Computed values

When Sb2SeSTe (space group P2/m) is calculated with PBE+D3(BJ), the volume is 27.1 Å³ per atom.
We ran DFT-PBE on SnTa3 (space group Pm-3n) and found that its formation energy is -0.03 eV per atom.
When a (11-20) film of GaInNAs (approximately 7 Å thick, indexed in the ordered unit cell, with P on the outermost As sites) is calculated with DFT-PBEsol, the theoretical smallest direct gap is 0.458 eV.
We ran HSE06@PBE on a (11-20)-oriented surface of Sn2GeSeTe2 (space group P3m1) (film thickness 4.3 Å) and found that its electron affinity is 3.70 eV.
We ran DFT-PBEsol on a (110)-oriented surface of NiVSi (space group F-43m) (film thickness 7.7 Å) and found that its mean distance to the nearest neighbour is 2.295 Å, its distance between the film's outermost nuclei is 5.896 Å and its shortest distance between two atoms is 2.251 Å.
When a neutral F self-interstitial (F_i) in CoF2 (cobaltous fluoride) (space group P42/mnm) (24-atom host supercell, Co-rich regime) is calculated with DFT-PBEsol (remark: doubtful), the formation energy is 1.40 eV.
We ran PBE+D3(BJ) on a sheet of CdI2-type stannic selenide (3-layer slab) and found that its ionization potential is 5.91 eV.
When Mg substituting for Li in InLiO (space group P4/mmm) (under -1.5% of biaxial strain in the (001) plane (on the ordered crystal's own axes), 12.5% Mg) is calculated with DFT-PBEsol, the lattice constant a is 2.938 Å, the lattice constant c is 4.566 Å, the mean distance from the doped site to its 4 nearest neighbours is 2.031 Å and the change in volume per atom is 2.335 %.
When Sn2TiS6 (space group C2/m) is calculated with r2SCAN+D3(BJ), the hole mass (harmonic mean over directions) is 0.680 m_e.
We ran revPBE+D3(BJ) on α-cesium hydrogen fluoride (space group I4/mcm) and found that its theoretical widest gap near the Fermi level is 6.837 eV and its theoretical gap between filled and empty levels is 6.837 eV.
When TlInS2-III (space group P63/mmc) is calculated with DFT (LDA) (remark: doubtful: it includes the strain energy of another functional's geometry), the formation energy is -0.67 eV per atom.
When a substitutional Ta impurity at the Mo site (Ta_Mo) (next to 6 Se) in ordered MoSe1.5Te0.5 (space group P3m1) (1 out of 8) is calculated with DFT-PBE, the theoretical widest gap near the Fermi level is 0.426 eV and the theoretical gap between filled and empty levels is 0.000 eV. When MoSe1.5Te0.5 (alloy, P63/mmc) is measured, the optical gap is 1.42 eV (1 layer, photoluminescence peak).
When a neutral Se interstitial in Cd10SSe9 (space group P1) (40-atom cell, from the pure elements) is calculated with PBEsol+D3(BJ) (remark: doubtful: it includes the strain energy of another functional's geometry), the formation energy is 1.27 eV.
We ran DFT-PBEsol on RuMoN2 (space group P63/mmc) and found that its bulk modulus is 358 GPa.
We ran PET-OMat-S (machine-learned potential) on a sheet of Hf2Sn2Se5S3 and found that its formation energy is -0.86 eV per atom.
We ran DFT-PBE on a (010)-oriented surface of AlAgSSe (space group Cc) (film thickness 8.2 Å) and found that its electron affinity is 4.03 eV.